Simulation summary

trigonal ClNSn (P3m1), -1% [1-100] uniaxial strain / PET-OMAD-S+D3(BJ) (machine-learned potential) / volume 17 Å³/atom
rhombohedral GaIn4P3Sb2 (R3m), -1.5% (11-20) biaxial strain / WC / volume 28 Å³/atom
elemental silicon-II, +2.4% [110] uniaxial strain / r²SCAN / volume 15 Å³/atom; vs experiment: unstrained Si (Fd-3m): volume = 20.02 Å³/atom (diffraction)
rhombohedral CdMg4S5 (R3m) / PBE / volume 24 Å³/atom
Rh (metallic rhodium) / PBEsol / volume 13 Å³/atom; vs experiment: volume = 13.75 Å³/atom (diffraction)
monoclinic PtS4Sn (C2/m), +1.5% [001] uniaxial strain / PBE+D3(BJ) / volume 21 Å³/atom
TiVO4 (I-4m2), -1.2% uniaxial strain along [001] / MACE-MPA-0 (machine-learned potential) / volume 12 Å³/atom
rhombohedral C5Ta4Zr (R-3m), +1.6% [0001] uniaxial strain / r²SCAN / volume 12 Å³/atom